Computed values

Calculations on Cs2PtCl2Br2 (Pmm2) with LDA (remark: doubtful: it includes the strain energy of another functional's geometry) yield an E_form of -1.45 eV atom⁻¹.
With PBEsol, we obtain for A15 Mo3Al (Pm-3n) an E_form of -0.25 eV atom⁻¹.
With PBEsol, we obtain for gallium(III) nitride (P6_3/mmc) (remark: without LO-TO splitting) a maximum zone-center phonon frequency (no LO-TO splitting) of 595 1/cm. As measured, GaN (F-43m) has a highest zone-centre phonon of 552 cm⁻¹.
With r2SCAN+rVV10, we obtain for Cd2SrS3 (Immm) an orientationally averaged effective hole mass (harmonic average) of 0.480 m_0.
With PBEsol, we obtain for NiCo2SiGe (P-6m2) (at p = 3 GPa) an ab-plane electron-phonon resistivity at 300 K of 12.13 micro-ohm cm, a phonon contribution to the c-axis resistivity at 300 K of 22.60 micro-ohm cm, a λ of 0.205 and an electron MFP at 300 K of 8.097 nm.
With HSE06, we obtain for CaSrICl3 (R3m) a calculated minimum direct band gap of 5.425 eV.
Calculations on AgTaWMo (Pm) with r²SCAN yield an E_form of 0.34 eV atom⁻¹.
Calculations on RbSnS2F (P2_1/m) with r²SCAN yield an E_form of -1.53 eV atom⁻¹.
With HSE06, we obtain for Na2Cu2ZrO4 (C2/m) (remark: doubtful) an orientationally averaged effective hole mass (harmonic average) of 1.875 m_0.
Calculations on Ag3BiTe4 (I-42m) with TM yield an E_form of 0.11 eV atom⁻¹.
With PET-OMat-S (machine-learned potential), we obtain for W3CuAl2 (P2/m) an E_form of 0.13 eV atom⁻¹.
Calculations on PbScO2F (P2_1/m) with SevenNet-0 (machine-learned potential) yield a polycrystalline shear modulus in the Voigt-Reuss-Hill approximation of 19.87 GPa, an aggregate Young's modulus Y (VRH) of 49.18 GPa, a νH of 0.238, a longitudinal wave velocity of the polycrystalline aggregate of 3.079 km s⁻¹, a transverse acoustic velocity vT in polycrystalline form of 1.806 km s⁻¹ and an elastic Debye temperature θD of 234.0 K.
Calculations on Ba2TiMnSe6 (P-3m1) ((0001) in-plane biaxial strain of +1.5%) with PBEsol (remark: not the ground state) yield a net magnetic moment μ of 0.28 μ_B/atom.
With PET-OMat-S (machine-learned potential), we obtain for Sc2LaNi (P4mm) an elastic modulus C44 of 10.35 GPa, a νH of 0.379, a longitudinal wave velocity of the polycrystalline aggregate of 3.697 km s⁻¹, a transverse acoustic velocity vT in polycrystalline form of 1.633 km s⁻¹ and an elastic Debye temperature θD of 191.8 K.
With HSE06, we obtain for MgBe2SeS2 (Cc) ([001] axis strained uniaxially by +2.4%) an average volume per atom of 18.0 A^3/atom.
Calculations on MgBeGe2P4 (I-4) ((110) in-plane biaxial strain of +1%) with HSE06 yield a calculated minimum direct band gap of 1.957 eV, an E(ε) − E(0) of 2.094 meV/atom and a ⟨σ∥⟩ (tension positive) of 1.693 GPa.
With r²SCAN, we obtain for hexagonal antiperovskite Ba3NSb a calculated band gap of 1.13 eV.
With HSE06, we obtain for Sc2AlN3 (Immm) (at p = 2.5 GPa) a calculated band gap of 1.54 eV.
With PBEsol, we obtain for ordered Sr0.8Ca0.2O (I4/m) a static dielectric constant of 22.8.
With LAK, we obtain for NbCu2 (Immm) (remark: doubtful: it includes the strain energy of another functional's geometry) an E_form of 0.17 eV atom⁻¹.
With r²SCAN, we obtain for BaCaBiTaO6 (Cm) an orientationally averaged effective hole mass (harmonic average) of 0.617 m_0.
Calculations on YZn3N3 (P6_3/mmc) with PBEsol yield an E_form of -0.55 eV atom⁻¹.
With GW (G0W0@r2SCAN), we obtain for wurtzite BeSe (P63mc) (+4.5% shear strain between [1-100] and [11-20]) a calculated minimum direct band gap of 5.250 eV. Experimentally, unstrained BeSe (zincblende, F-43m) has a smallest direct gap of 5.5 eV (direct gap at zone centre).
With r²SCAN, we obtain for CaAl2Si2-type BaMg2As2 (P-3m1) an average volume per atom of 27.0 A^3/atom.